Bi3SbSe3 (P2_1/m) / hybrid DFT (HSE06) / a: 9.005 Å / lattice constant b: 4.232 Å / c-axis lattice parameter: 12.27 Å / density: 7.007 g/cc / avg. NN distance rNN: 2.805 Å / β angle of the conventional unit cell: 91.93 °
NiNb2O6 (P42/mnm) / hybrid DFT (HSE06) / net magnetization: 0.22 μB per atom
Ti4AuTl3 (P4/mmm) / DFT (r2SCAN) / ΔHf: -0.05 eV atom⁻¹
GdH3 (P63/mmc) / mBEEF / theoretical VBM–CBM gap: 0.00 eV [expt.: GdH3 (P-3c1): optical gap 2.55 eV (at an unstated temperature, by optical transmission, on a film)]
VNi5 (Cmmm), +3% uniaxial strain along [001], other dimensions held / DFT (r2SCAN) / theoretical VBM–CBM gap: 0.00 eV
Ta4Ru2NiAl9 (P4mm), ε_biax = -3% in the (001) plane / r²SCAN+SOC / average volume per atom: 14.8 Å³/atom
PbAuF5 (P-1) / PBE0+SOC / bulk elastic modulus: 10 GPa
Ta2MnPd9 (P4/mmm) / DFT (r2SCAN) / density: 12.56 g/cc / avg. NN distance rNN: 2.716 Å / a: 3.924 Å / c-axis lattice parameter: 11.80 Å / average nearest-neighbor distance at the 12-coordinate Ta site: 2.766 Å